Compound  Space group  Case  experiment  Functional  Remark  Result
PbSi5C6(10-10) slab  P31m  film thickness 14.4 Å  -  r2SCAN meta-GGA  -  IP 6.08 eV
FeB-type titanium monosilicide(1 0 0) slab  -  film thickness 9.7 Å  -  DFT (PBE)  -  WF 2.96 eV
LuH2  I4/mmm  neutral H vacancy, under -2% of biaxial strain in the (001) plane, 24-atom cell  -  LAK  -  electronic DOS in a window of about ±0.4 eV centered on the Fermi energy 0.208 states/eV per atom
HfTiN  Cmmm  -  -  DFT (PBEsol)  -  atomic volume 13.5 Å3/atom
α-magnesium antimonide  -  In at the Mg position (7-fold site), 1-in-27 replacement  -  r2SCAN meta-GGA  -  lattice constant a 4.573 angstrom; unit-cell parameter c 7.260 angstrom; ⟨d⟩ from the doped site to its 7 NNs 3.043 angstrom; ΔV_atom/V_atom 0.490 %
SnGeSeS  -  two-dimensional structure  -  PBE0@PBE  -  calculated band gap 1.71 eV
AgFeAs  P4/nmm  -  -  DFT (PBE)  -  lattice constant a 3.912 angstrom; unit-cell parameter c 6.117 angstrom; calculated density 8.466 g/cm^3; average nearest-neighbor distance ⟨dNN⟩ 2.451 angstrom; shortest interatomic distance d_min 2.357 angstrom
B3 aluminum arsenide  -  -  a = 5.662 Å (sphalerite, 298 K), density 3.76 g/cm³ (zincblende, calculated from lattice parameter)  DFT (PBE)  -  lattice constant a 5.736 angstrom; calculated density 3.587 g/cm^3; average nearest-neighbor distance ⟨dNN⟩ 2.484 angstrom; shortest interatomic distance d_min 2.484 angstrom
Si2GeN4  P21/m  -  -  DFT (PBEsol)  -  alloy formation enthalpy from the P63/m parent compounds Si3N4 and Ge3N4 6.821 meV atom⁻¹
K2RbCl3(1 1 0) slab  I4/mmm  film thickness 9.5 Å  -  DFT (PBEsol)  -  IP 6.14 eV
GeBi2Te4  R3m  two-dimensional structure, 2-layer stack  -  DFT-LDA  -  cleaving energy 0.37 J m⁻²
SnGe  P63mc  neutral antisite Sn on the Ge sublattice, 36-atom supercell  -  DFT (PBEsol)  -  mean radial shift ⟨Δr⟩ of the defect's first neighbours (negative if inward) 0.123 angstrom; largest atomic shift in the host crystal 0.131 angstrom
FeCoB2(1 0 0) slab  Pmn21  film thickness 4.5 Å  -  DFT (PBEsol)  -  WF 5.20 eV
Nb2GeSe(1 0 0) slab  Imm2  film thickness 6.9 Å  -  DFT (PBE)  -  surface energy σ 1.76 J m⁻²
TaNbMoP3  R3  As at the P position, 1-in-12 replacement  -  DFT (PBEsol)  -  ΔE_sub 0.91 eV
WMoS2Se2  P-6m2  -  WMoS2Se2 (alloy, P63/mmc): optical gap 1.74 eV (nanostructure, UV-Vis absorbance)  PBEsol0  -  calculated max. energy gap near EF 1.781 eV; calculated energy gap between occupied and unoccupied states 1.781 eV
Ag2Al3(0 0 1) slab  C2/m  film thickness 10.0 Å  -  RPBE  doubtful: it includes the strain energy of another functional's geometry  surface energy σ 0.90 J m⁻²
LiC  Immm  -1% biaxial strain in the (001) plane  LiC (Immm): a = 3.652, b = 4.831, c = 5.434 Å (diffraction, on the paper's own axes)  DFT (PBE)  -  lattice constant a 3.592 angstrom; b 4.782 angstrom; unit-cell parameter c 5.387 angstrom
BiSbI6  R3  two-dimensional structure, 3-layer stack  -  PBE+D3(BJ)  -  cleaving energy 0.22 J m⁻²
SiSn(10-10) slab  P63mc  H-capped slab of thickness 11.1 Å  -  DFT (PBEsol)  -  calculated band gap 0.74 eV
Ti2Cl3Br3  R3  -  -  r²SCAN+rVV10  doubtful: the run may have ended in a false, metastable or unconverged electronic or spin state  calculated band gap 0.00 eV
PtCu(11-20) slab  P-6m2  film thickness 5.5 Å  -  DFT (PBE)  -  WF 5.12 eV
Ga4AlP2As3(1 0 0) slab  I-4m2  film thickness 5.9 Å  -  r2SCAN meta-GGA  -  IP 5.45 eV
AuInSn  R-3m  -  -  SevenNet-l3i5 (machine-learned potential)  -  formation energy from the elements -0.19 eV atom⁻¹